Sc4SiGeO10 in I-4m2, +4.5% shear strain between [110] and [001] by r2SCAN meta-GGA -> energy relative to the unstrained cell 7.161 meV/atom, shear stress 3.967 GPa
Ni3Fe intermetallic in I4/mmm, #139 by CHGNet 0.3.0 (machine-learned potential) -> volume 11.0 Å³/atom; vs expt.: Ni3Fe (Pm-3m): volume = 11.14 Å³/atom (diffraction)
VMnPt4Al2 intermetallic in P4mm, #99, +1.5% shear deformation between [100] and [001] by HSE06 hybrid DFT -> computed band gap 0.00 eV
1T-VS2 in P-3m1, -1.5% biaxial strain in the (10-10) plane, other dimensions held by DFT-LDA -> density of states within about 0.2 eV of the Fermi level 0.700 states/eV per atom, mean Fermi velocity 3.314 10⁵ m/s
CClN in Pmmn, #59, at 1.5 gigapascals by DFT-LDA -> volume 15.9 Å³/atom; vs expt.: CClN (Pmmn) at ambient pressure: volume = 21.63 Å³/atom (diffraction)
nickel silicide Ni5Si2 in C2/c, #15 by DFT (PBEsol) (remark: doubtful: it relaxed to a cell whose proportions differ from the given one's by over 8%) -> bulk modulus 221 GPa
VCr2AlB4 in Pmmm by r2SCAN meta-GGA -> density of states within about 0.2 eV of the Fermi level 0.349 states/eV per atom, shear modulus (Hill average) 215.3 GPa, Young's modulus (Hill average) 506.5 GPa, Poisson's ratio (Hill average) 0.176, longitudinal speed of sound in a polycrystal 10.10 km/s, transverse speed of sound in a polycrystal 6.334 km/s
arsenic monoselenide in P2_1/c, #14, -2% [010] uniaxial strain by r²SCAN+D3(BJ) -> computed smallest direct gap 1.607 eV
NbS5Te3W3 in P3m1, #156, (0001)-plane biaxial strain: +3%, cell clamped out of plane by HSE06+D3(BJ) -> density of states within about 0.4 eV of the Fermi level 0.192 states/eV per atom
VSi4 in Im-3m by DFT (PBEsol) -> lowest optical phonon at the zone centre (negative if imaginary) 126.1 cm⁻¹
I2OPb3Se in Cm, #8 by SevenNet-0 (machine-learned potential) (remark: without LO-TO splitting) -> highest zone-center phonon frequency 347 cm-1
CN5Ti3W3 in P3m1, #156 by r²SCAN+rVV10 (remark: doubtful: it includes the strain energy of another functional's geometry) -> formation energy -0.93 eV/atom
Ir7Sn in Fm-3m by r2SCAN meta-GGA -> density 20.45 g/cm³, mean distance to the nearest neighbour 2.760 Å, lattice constant a 7.806 Å, mean distance from the Ir site to its 12 nearest neighbours 2.760 Å
Ti3TaSn2 intermetallic in P-3m1, #164 by WC -> density of states within about 0.2 eV of the Fermi level 0.771 states/eV per atom
Pd4AuCuSn2 in Pmmm by r2SCAN meta-GGA -> longest distance from Sn to its first shell of neighbours 2.946 Å
C16H22O8 in P-1 by rVV10 -> bulk modulus 13 GPa